- ordered Ga0.5Al0.5Se in #187: rev-vdW-DF2 V/N 25 Å³ per atom
- CrNi4Se8 in #216: r2SCAN meta-GGA (remark: not the ground state; doubtful: the cells may be in different spin or electronic states, so their differences needn't come from the stated change) V/N 20 Å³ per atom
- ordered Mg0.75Zn0.25Se0.5Te0.5 in #25: PET-OMAD-S (machine-learned potential) V/N 28 Å³ per atom
- Al2CuIr in #67, at 1.5 GPa: optB88-vdW V/N 14 Å³ per atom
- CoHfSi in #62, -2.4% biaxial strain parallel to (001): r2SCAN meta-GGA V/N 14 Å³ per atom
- MnFeCo16 in C2/m: r2SCAN meta-GGA V/N 11 Å³ per atom
- CuMoNb2 in #123: DFT-LDA V/N 15 Å³ per atom
- Ca2AgAuAs2 in P-6m2: PET-OMAD-S (machine-learned potential) V/N 22 Å³ per atom
- AsLuO3 in #160: r2SCAN meta-GGA V/N 16 Å³ per atom
- WNi2Ga in P4/mmm: MS0 V/N 12 Å³ per atom
- NbS5Te3W3 in #156, +3% biaxial strain parallel to (0001): rev-vdW-DF2 V/N 22 Å³ per atom
- Co3Ni in #129: EAM (force field) V/N 11 Å³ per atom
- Lu6Se5 in #12, +0.8% biaxial strain parallel to (001): r2SCAN meta-GGA V/N 23 Å³ per atom
- Pd5CoCu4Bi2 in Cm: DFT (PBEsol) V/N 15 Å³ per atom
- SmZn5 in #191: DFT (PBEsol) V/N 17 Å³ per atom [lab value: volume 17.68 Å³/atom (diffraction)]
- HgZnSe2 in P1, Cm order with 58% unlike pairs: PET-OMAD-S (machine-learned potential) V/N 25 Å³ per atom